First-principles data

According to DFT (PBEsol), bcc Ag has a mean atomic volume of 17.1 Å³/atom. When Ag (Fm-3m) is measured, the volume is 17.05 Å³/atom (293 K, diffraction). According to r2SCAN+D4, GaIn2N3 [Cm] (uniaxially strained by +2.4% along [001], zero transverse strain) has a calculated band gap Eg of 0.22 eV. At the DFT (r2SCAN) level, Pt shows a D(E) averaged from about 0.2 eV below to about 0.2 eV above EF of 1.765 states/eV per atom, a ⟨vF⟩ of 4.276 10⁵ m/s, a Voigt–Reuss–Hill shear modulus of 54.65 GPa, a polycrystalline Young's modulus (Hill) of 153.7 GPa, an elastic stiffness constant C11 of 332.6 GPa and an elastic stiffness constant C12 of 244.0 GPa. Measurements on it find a shear modulus of 64.1 GPa, a Young's modulus of 167 GPa (293 K), a C11 of 346.7 GPa (fcc, 298 K) and a C12 of 250.7 GPa (cubic, single crystal). According to DFT (PBEsol), HgZnOSe [P3m1] has a mean atomic volume of 18.8 Å³/atom. According to optB88-vdW, a sheet of AlGaCdS4 has a D(E) averaged from about 0.2 eV below to about 0.2 eV above EF of 0.273 states/eV per atom. According to PET-MAD-S 1.6 (machine-learned potential), GaAlP2 [P3m1] ((0001) biaxial strain, ε = +2%) has a strain energy per atom of 9.345 meV per atom and a mean in-plane stress (negative in compression) of 3.563 GPa. At the DFT (r2SCAN) level, MnAs2PO9 [C2/c] shows a largest atomic spin magnetic moment of 3.730 μ_B. According to DFT (PBE), Fe2ScAlO6 [R3] (remark: doubtful: it includes the strain energy of another functional's geometry) has an E_form of -2.23 eV/atom.